Calculations on alpha-Zr5Si4 (pH: 0) with a Pourbaix diagram (r2SCAN, with tabulated energies of ions and oxides) yield an energy above the Pourbaix hull at pH = 0 and E = 0.3 V of 5.39 eV per atom, an atomic fraction lost to dissolution or gas evolution at pH 0 and 0.3 V (excluding O and H) of 0.00 % and a PBR based on oxygen-containing solid products (pH 0, 0.3 V) of 1.8.